formula & space group & case & method & remark & result & expt. \\
\hline
PbCsAs & R3m, no. 160 & - & r2SCAN+rVV10 & - & volume 37.0 Å³ per atom & - \\
YAgS2 & P-421m & - & DFT (PBEsol) & - & energy of formation -1.40 eV per atom & - \\
PtTe & R-3m, no. 166 & Mg-on-Pt substitution (Mg$_\text{Pt}$), 7.14% Mg doping & r2SCAN+rVV10 & - & density of states within about 0.4 eV of the Fermi level 0.466 states/eV per atom & - \\
Ga$_{6}$Hf$_{10}$N & P-31m, no. 162 & (11-20) surface plane, 7.9 Å thick layer & DFT (r2SCAN) & - & theoretical band gap 0.00 eV & - \\
ZrMgN$_{2}$ & I4$_{1}$/amd, no. 141 & (101) surface plane, 16.0 Å thick layer & hybrid DFT (HSE06) & - & surface energy 1.58 J/m² & - \\
CaYCu2Ge2 & P-3m1 & neutral Cu-on-Ge antisite, 24-atom cell, from the pure elements & MACE-MPA-0 (machine-learned potential) & doubtful: it relaxed to a cell whose proportions differ from the given one's by over 8% & defect formation energy 1.33 eV & - \\
Ag$_{4}$Zr & I4/m, no. 87 & (110) surface plane, 4.6 Å thick layer & hybrid DFT (HSE06) & - & work function 4.25 eV & - \\
In$_{5}$Sc$_{3}$ & Cmmm, no. 65 & Ga-on-In substitution (Ga$_\text{In}$) (site 3 of 3), 1-in-20 replacement & r2SCAN+SOC & doubtful: it includes the strain energy of another functional's geometry & substitution energy 0.05 eV & - \\
InAlAsSb & Pmmn & - & hybrid DFT (HSE06) & - & density of states within about 0.2 eV of the Fermi level 0.334 states/eV per atom & - \\
CaHOF & Pmn2$_{1}$, no. 31 & - & r2SCAN+rVV10 & - & theoretical band gap 5.70 eV & - \\
AgIrRu$_{6}$ & P4/mmm, no. 123 & Cu-on-Ag substitution (Cu$_\text{Ag}$), 1-in-4 replacement & DFT (r2SCAN) & - & substitution energy -0.92 eV & - \\
Zn$_{3}$HgSe$_{3}$Te & P3m1, no. 156 & Br-on-Te substitution (Br$_\text{Te}$), 1-in-4 replacement & hybrid DFT (HSE06) & doubtful: it includes the strain energy of another functional's geometry & substitution energy 0.06 eV & - \\
Zn$_{3}$Cd$_{3}$SSe$_{5}$ & P3m1, no. 156 & neutral Se monovacancy (V$_\text{Se}$) (site 2 of 5), 36-atom host supercell, chemical potentials taken from the elemental phases & DFT (r2SCAN) & - & defect formation energy 3.34 eV & - \\
Ga$_{10}$PdSr$_{2}$ & I4/mmm, no. 139 & - & DFT (PBEsol) & - & volume 19.6 Å³ per atom & - \\
Co2TeO3Cl2 & P21/m & - & r2SCAN+rVV10 & - & lattice constant a 5.058 Å; lattice constant b 6.660 Å; lattice constant c 8.050 Å; density 4.644 g/cm³; mean distance to the nearest neighbour 2.047 Å; β of the conventional cell 106.1 ° & a = 5.047, b = 6.633, c = 8.345 Å (single crystal, single-crystal diffraction, on the paper's own axes) \\
In$_{3}$AuZr$_{4}$ & P4/mmm, no. 123 & neutral In monovacancy (V$_\text{In}$) (site 1 of 2), 32-atom simulation cell & DFT (r2SCAN) & - & density of states within about 0.4 eV of the Fermi level 0.696 states/eV per atom & - \\
Zn$_{3}$Zr$_{2}$ & Cmcm, no. 63 & - & MACE-MPA-0 (machine-learned potential) & - & shear modulus (Hill average) 48.51 GPa; Young's modulus (Hill average) 121.6 GPa; Poisson's ratio (Hill average) 0.253; longitudinal speed of sound in a polycrystal 4.573 km/s; transverse speed of sound in a polycrystal 2.629 km/s; elastic Debye temperature 332.2 K & - \\
IrSc$_{2}$Mg & P4/mmm, no. 123 & (110) surface plane, 17.6 Å thick layer & HSE03 & doubtful: it includes the strain energy of another functional's geometry & surface energy 1.11 J/m² & - \\
ZrHf$_{3}$Pb$_{2}$Ba$_{2}$O$_{12}$ & P-4m2, no. 115 & - & SCAN & - & mean electron mass 0.38 electron masses & - \\
Al$_{5}$RhRu$_{4}$ & - & thin (110)-oriented layer, approximately 9 Å thick, {310} in cubic notation, with gallium replacing the outermost aluminum & vdW-DF3-opt1 & - & density of states within about 0.2 eV of the Fermi level 0.864 states/eV per atom & - \\
Cu$_{3}$AsS$_{2}$Se$_{2}$ & Fmm2, no. 42 & - & DFT (PBEsol) & - & volume 19.3 Å³ per atom & - \\
InZnLa & P31m, no. 157 & Al-on-Zn substitution (Al$_\text{Zn}$) (next to 3 In and 6 La), 1-in-9 replacement & hybrid DFT (HSE06) & - & substitution energy -0.14 eV & - \\
Sn$_{2}$AgLa$_{8}$ & C2/m, no. 12 & - & PET-MAD-S 1.6 (machine-learned potential) & doubtful: it relaxed to a cell whose proportions differ from the given one's by over 8%; without LO-TO splitting & top optical phonon 139 cm⁻¹ & - \\
Hf2IrAl3 & P63/mmc & (10-10) surface, 9.0 Å film & DFT (PBEsol) & - & surface energy 1.82 J/m² & - \\
LaAgAl4Ge2 & R-3m & (10-10) surface, 4.9 Å film & HISS & - & work function 4.55 eV & - \\
Si$_{6}$C$_{5}$Ge & Pm, no. 6 & neutral Si monovacancy (V$_\text{Si}$) (site 1 of 6), 24-atom host supercell, chemical potentials taken from the elemental phases & DFT (PBEsol) & - & defect formation energy 0.32 eV & - \\
La6Pd13Zn4 & Im-3m & In substituting for Pd (6-fold site), 1 in 26 & DFT (r2SCAN) & - & lattice constant a 9.758 Å; mean distance from the doped site to its 6 nearest neighbours 3.093 Å; change in volume per atom 1.397 % & - \\
vacancy-ordered double perovskite Cs$_{2}$TeBr$_{6}$ & - & - & hybrid DFT (HSE06) & - & theoretical widest gap near the Fermi level 2.656 eV; theoretical gap between filled and empty levels 2.656 eV & optical gap 2.2 eV (optical) \\
La3PdSn3Ge2 & P31m & neutral Pd-on-Ge antisite, 27-atom cell & r2SCAN+D3(BJ)-ATM & - & density of states within about 0.4 eV of the Fermi level 0.506 states/eV per atom & - \\
NaTi5Se8 & C2/m & neutral Se vacancy (site 4 of 4), 28-atom cell, from the pure elements & DFT (PBEsol) & - & defect formation energy 2.92 eV & - \\
Ag2ZnSiS4 & Pmn21 & (010) surface, 13.8 Å film & optB88-vdW & - & ionization potential 5.30 eV & - \\
Ca2Al2Se5 & P-3m1 & Zn substituting for Al, 1 in 8 & HSE06+D3(BJ) & doubtful & net spin moment of the cell 0.000 μB; largest spin moment on one atom 0.000 μB & - \\